compound, symmetry, case, method, remark, result, experimental value
M-TaYO4, -, "Ta-site La (La(Ta)), 1 out of 8", GGA-PBEsol, doubtful: this method may have relaxed the cell to another structure than the given one, theoretical largest Eg near the Fermi energy 3.850 eV; theoretical E_gap (HOMO-LUMO) 0.000 eV, undoped TaYO4 (C2/c): band gap = 5.0 eV (transmittance)
AlLi2BS4, No. 82, "B-site Si (Si(B)), 1 out of 8", HSEsol, doubtful: the cell isn't fully relaxed, theoretical largest Eg near the Fermi energy 3.526 eV; theoretical E_gap (HOMO-LUMO) 0.210 eV; net spin magnetic moment per cell 1 μ_B; largest on-site spin moment 0.226 μ_B, -
Ga3PSb2, No. 25, "Sb-site As (As(Sb)) (site 3 of 3), 1 out of 8", r2SCAN0, -, theoretical largest Eg near the Fermi energy 1.534 eV; theoretical E_gap (HOMO-LUMO) 1.534 eV, -
CuZn2GaTe4, I-42m, "Bi substituting for Te, 1 in 16", GGA-PBEsol, -, theoretical largest Eg near the Fermi energy 0.510 eV; theoretical E_gap (HOMO-LUMO) 0.000 eV, -